With DFT (r2SCAN), we obtain for Pb2GeSiO8 (space group No. 12) (in the unit cell of Sn2GeSiO8) (remark: doubtful: a control may not isolate what it is meant to, or may not be quite as described; without LO-TO splitting) a highest phonon wavenumber at q = 0 (without LO–TO splitting) of 852 cm⁻¹. With vdW-DF3-opt2, we obtain for KTlHfF6 (space group No. 149) (remark: without LO-TO splitting) a highest phonon wavenumber at q = 0 (without LO–TO splitting) of 562 cm⁻¹. With DFT (PBEsol), we obtain for L10 VPt (biaxially strained by -2% in the (001) plane) (remark: without LO-TO splitting) a highest phonon wavenumber at q = 0 (without LO–TO splitting) of 236 cm⁻¹. Calculations on VMnIn2 (space group No. 216) with MACE-MPA-0 (machine-learned potential) (remark: without LO-TO splitting) yield a highest phonon wavenumber at q = 0 (without LO–TO splitting) of 164 cm⁻¹. Calculations on Ba2V2Se2OF2 (space group No. 139) (uniaxial [100] strain of +0.75%) with DFT (r2SCAN) (remark: not the ground state; without LO-TO splitting) yield a highest phonon wavenumber at q = 0 (without LO–TO splitting) of 360 cm⁻¹. Calculations on RbAcTe2 (space group No. 194) with SevenNet-0 (machine-learned potential) (remark: without LO-TO splitting) yield a highest phonon wavenumber at q = 0 (without LO–TO splitting) of 105 cm⁻¹. Calculations on sulphur (S) (space group No. 20) with r2SCAN+D3(BJ) (remark: without LO-TO splitting) yield a highest phonon wavenumber at q = 0 (without LO–TO splitting) of 540 cm⁻¹. In the lab, S (Fddd) shows a highest zone-centre phonon of 476.8 cm⁻¹ (vibrational spectroscopy below 20 K). With LC-ωPBE+SOC, we obtain for BaSrBiTaO6 (space group No. 8) (remark: without LO-TO splitting) a highest phonon wavenumber at q = 0 (without LO–TO splitting) of 822 cm⁻¹. Calculations on TaPd2 (space group No. 139) with PET-OMAD-S (machine-learned potential) (remark: without LO-TO splitting) yield a highest phonon wavenumber at q = 0 (without LO–TO splitting) of 215 cm⁻¹. With DFT (PBEsol), we obtain for Ca4Bi6O13 (space group No. 38) (pressure: 20 GPa) (remark: without LO-TO splitting) a highest phonon wavenumber at q = 0 (without LO–TO splitting) of 748 cm⁻¹. With r2SCAN+rVV10, we obtain for LiMn3S4F2 (space group P-3m1) (-2% uniaxial strain along [11-20]) (remark: without LO-TO splitting) a highest phonon wavenumber at q = 0 (without LO–TO splitting) of 388 cm⁻¹. Calculations on Mg3Te2Cl2 (space group No. 199) with DFT (r2SCAN) (remark: without LO-TO splitting) yield a highest phonon wavenumber at q = 0 (without LO–TO splitting) of 338 cm⁻¹. Calculations on InAlS3 (space group No. 36) with r2SCAN+D3(BJ) (remark: without LO-TO splitting) yield a highest phonon wavenumber at q = 0 (without LO–TO splitting) of 486 cm⁻¹. With DFT (PBEsol), we obtain for Sr2CoZnO2Se2 (space group No. 156) (uniaxial [11-20] strain of -1.5%) (remark: not the ground state; doubtful: the k-mesh, or the interpolation on it, may be too coarse; without LO-TO splitting) a highest phonon wavenumber at q = 0 (without LO–TO splitting) of 619 cm⁻¹. With DFT (PBEsol), we obtain for vanadium aluminum carbide MAX phase (space group No. 194) (uniaxial [1-100] strain of +1.5%) (remark: without LO-TO splitting) a highest phonon wavenumber at q = 0 (without LO–TO splitting) of 724 cm⁻¹. Calculations on KNaCdS2 (space group No. 13) with MACE-MPA-0 (machine-learned potential) (remark: without LO-TO splitting) yield a highest phonon wavenumber at q = 0 (without LO–TO splitting) of 325 cm⁻¹.